Formula; Space group; Case; Method; Volume [Å³/atom]; expt.
rock-salt lithium chloride; Fm-3m, cubic; -; MS2; 16.4; volume = 17.00 Å³/atom (diffraction)
GaAlP2; Cm, monoclinic; (001)-plane biaxial strain: +1.6%; GGA-PBEsol; 20.7; -